Simulation summary

Task: estimate the PBE+U result for RbCoSn3O8 in Cm.
Answer: net moment 0.0 μB/atom

Task: estimate the PBEsol result for spinel In2CdSe4 in Fd-3m.
Answer: energy of formation -0.5 eV/atom

Experiment gives MgSiP2 (I-42d) a volume of 20.65 Å³/atom (diffraction).
Task: estimate the PET-OMat-S (machine-learned potential) result for MgSiP2 in P3m1.
Answer: volume 22 Å³/atom

Task: estimate the PBE+D3(BJ) result for H$_{4}$ScNF$_{4}$ in I4/mcm (at p = 2 GPa) (remark: doubtful).
Answer: hole mass (harmonic mean over directions) 1.568 m_e

Measurements on unstrained HfSi (Pnma) find a volume of 16.97 Å³/atom (diffraction).
Task: estimate the SevenNet-0 (machine-learned potential) result for FeB-type hafnium monosilicide (+0.5% (001) biaxial strain).
Answer: volume 17 Å³/atom

Task: estimate the PW91 result for MgCdMnO$_{3}$ in P3m1.
Answer: net moment 0.8 μB/atom

Experimentally, unstrained ZrSe2 (P-3m1) has a smallest direct gap of 1.61 eV.
Task: estimate the PBE result for 1T-zirconium(IV) selenide (in the SnSe$_{2}$ lattice).
Answer: calculated smallest direct gap 0.805 eV

Task: estimate the PBEsol result for Rh$_{2}$CdSn in Fm$\bar{3}$m (at p = 7.5 GPa).
Answer: calculated band gap 0.0 eV

In the lab, SnO2 (P42/mnm) shows a band gap of 3.6 eV (300 K, optical).
Task: estimate the GW (G0W0 from PBE) result for tin(IV) oxide in P3$_{2}$21.
Answer: calculated smallest direct gap 3.417 eV

Q: What does r2SCAN give for ordered AlP$_{0.5}$As$_{0.5}$ in P3m1?
A: The volume is 22 Å³/atom.

Q: What does RPBE+D3 give for InAuS3 in C2/c?
A: The hole mass (harmonic mean over directions) is 1.918 m_e.

Task: estimate the PBEsol result for Na5H7Se4O18 in P-1 (-1.2% biaxial strain in the (010) plane).
Answer: energy relative to the unstrained cell 0.898 meV/atom and mean in-plane stress, positive in tension -0.735 GPa

Task: estimate the LDA result for AgCu$_{5}$Cl$_{6}$ in P3m1 (-0.75% [11$\bar{2}$0] uniaxial strain).
Answer: energy relative to the unstrained cell 0.110 meV/atom and uniaxial stress, positive in tension -0.201 GPa

Q: What does PBE give for Ir$_{2}$NiCuAl$_{4}$ in Cmmm?
A: The volume is 13 Å³/atom.

Q: What does PBE give for ordered Ta$_{0.5}$Nb$_{0.5}$Al$_{5}$ in P312 (+2.25% (0001) biaxial strain)?
A: The energy relative to the unstrained cell is 7.033 meV/atom and the mean in-plane stress, positive in tension is 3.202 GPa.

Task: estimate the LDA result for LiMn$_{2}$Se$_{4}$ in Fd$\bar{3}$m (remark: doubtful: it includes the strain energy of another functional's geometry).
Answer: energy of formation -0.4 eV/atom